MnP-type IrSi [Pnma], at 10 GPa by r2SCAN => volume 14 Å³/atom [experiment: IrSi (Pnma) at ambient pressure: volume 13.99 Å³/atom (diffraction)]
orthorhombic ordered Sr0.5Ca0.5O [Pnma] by PET-OMat-S (machine-learned potential) => volume 16 Å³/atom